Calculated properties

ZrGeO4 (I41/a) | revTPSS | bulk modulus: 221 GPa [measured: bulk modulus 238 GPa (high-pressure angle-dispersive powder X-ray diffraction)]
cubic Fe$_{3}$O$_{4}$ | rVV10 | bulk modulus: 170 GPa [measured: bulk modulus 183 GPa (magnetite (spinel), 298 K, K' fixed at 4.0)]
hcp Zn | OFR2, Reuss's bound, as under hydrostatic pressure | bulk modulus: 62 GPa [measured: bulk modulus 72 GPa (293 K)]
LaPdBi (F-43m) | vdW-DF2 | bulk modulus: 57 GPa